First-principles data

tetragonal GaCu₂TlSe₄ (space group I-4, #82); r2SCAN; volume 23.7 Å³/atom
CaIn2As2 (space group R-3m); PBE; volume 27.6 Å³/atom
tetragonal Mn₂SiO₄ (space group P-42m, #111); r2SCAN; volume 13.0 Å³/atom; vs experiment: Mn2SiO4 (Pnma): volume 11.62 Å³/atom (diffraction)
tetragonal AlBe₄S₅ (space group I-4, #82); r2SCAN; volume 15.2 Å³/atom
NaMnVO4 (space group Cmcm); r2SCAN+U; volume 13.2 Å³/atom; vs experiment: NaMnVO4 (Pnma): volume 12.49 Å³/atom (293 K, diffraction)
tetragonal AlCsF₄ (space group I4₁/a, #88); PBE; volume 21.3 Å³/atom; vs experiment: AlCsF4 (P-62m): volume 16.12 Å³/atom (diffraction)
MgGeAs2 (space group I-42d); HSE06; volume 24.7 Å³/atom
tetragonal BeNi₂Y₂Ge₂ (space group I4/mmm, #139); r2SCAN+rVV10; volume 16.7 Å³/atom
trigonal BiTlF₄ (space group P3₁21, #152); PBE; volume 19.3 Å³/atom
hexagonal CoCrGe (space group P-62m, #189); PBE; volume 13.0 Å³/atom; vs experiment: CoCrGe (P63/mmc): volume 12.43 Å³/atom (300 K, diffraction)
rhombohedral Lu₂CI₂ (space group R-3m, #166); rev-vdW-DF2; volume 25.2 Å³/atom
trigonal Be₂HgTl₂F₈ (space group P-3, #147), no spin; r2SCAN+rVV10; volume 16.5 Å³/atom
rhombohedral CaBr₂ (space group R-3m, #166); r2SCAN+rVV10; volume 32.2 Å³/atom; vs experiment: CaBr2 (Pnnm): volume 32.74 Å³/atom (diffraction)
LiCuGe (space group Amm2); r2SCAN; volume 13.9 Å³/atom
tetragonal Al₃Cu₅Li₁₂ (space group P4/mmm, #123), no spin; PBE; volume 16.3 Å³/atom
K2PdF4 (space group C2/m); r2SCANh; volume 17.1 Å³/atom